tetragonal Fe6PtNi (No. 123), uniaxial strain ε = -1% along [100] by EAM (force field) => volume 11.5 Å³ per atom
tetragonal LaLuGa2S6 (No. 123) by SevenNet-l3i5 (machine-learned potential) => volume 20.7 Å³ per atom
rhombohedral AgInTe2 (silver indium telluride) (No. 160), -2.4% (11-20) biaxial strain by PBEsol => volume 26.1 Å³ per atom [measured: unstrained AgInTe2 (I-42d): volume = 33.02 Å³/atom (diffraction)]
monoclinic ZrPdCo2Si4 (No. 6), at a pressure of 8 GPa by PET-OMAD-S (machine-learned potential) => volume 12.9 Å³ per atom
trigonal ordered Ga0.5Al0.5P (No. 156), uniaxial strain ε = +1.6% along [0001] by PBE => volume 21.0 Å³ per atom
rhombohedral ZrTa4C5 (No. 166) by MACE-MPA-0 (machine-learned potential) => volume 11.5 Å³ per atom
trigonal WMoS3Te (No. 156), -1.5% (0001) biaxial strain by PET-OMat-S+D3(BJ) (machine-learned potential) => volume 18.6 Å³ per atom
Sc5Al3N8 (R-3m), -1.5% uniaxial strain along [1-100] by r²SCAN => volume 10.2 Å³ per atom
rhombohedral ordered AlAs0.5Sb0.5 (No. 160) by r²SCAN => volume 26.1 Å³ per atom
triclinic AgMnPO4 (silver manganese phosphate) (No. 2) by PBE+U => volume 13.1 Å³ per atom
TaTi3Si4 (Pmmm) by WC => volume 14.6 Å³ per atom
trigonal Au3InPd4 (No. 164) by PET-MAD-S 1.6 (machine-learned potential) => volume 19.4 Å³ per atom
titanium dioxide-II, uniaxial strain ε = +0.5% along [001] by Buckingham (force field) => volume 10.0 Å³ per atom [measured: unstrained TiO2 (P42/mnm): volume = 10.41 Å³/atom (diffraction)]
zinc-blende Sn0.5Ge0.5 by AM05 => volume 28.9 Å³ per atom
In (I4/mmm) by LDA => volume 24.7 Å³ per atom [measured: volume = 25.49 Å³/atom (diffraction)]
tetragonal ScHfCo2 (No. 123), P4/mmm ordered phase, 33% dissimilar pairs by PET-OMat-S (machine-learned potential) => volume 15.6 Å³ per atom